compound; symmetry; case; experimental value; theory; computed min. direct gap [eV]
Ge2Sb4Se3Te5; Cm; -; -; rev-vdW-DF2; 0.416
GaTe; R3m; sheet, 1 layer; GaTe (P63/mmc): smallest direct gap = 1.45 eV (film, optical transmission); r2SCAN+D3(BJ); 2.338
Ga6P3Sb2As; C2; (100) facet, t_film = 18.4 Å; -; HSE06@PBE; 1.311
In3GaTe4; Pm; sheet, 3 layers; -; r2SCAN+D3(BJ); 0.995
titanium orthosilicate; Cmmm; (010) facet, t_film = 12.7 Å; -; PBE; 1.162
scandium(III) telluride; R-3m; -; -; HSE06; 1.784
PbSe; -; (110) film, about 9 Å thick, with Mg for the outermost Pb; -; HSE06@PBE; 2.326
SnPtS4; C2/m; -; -; vdW-DF; 1.342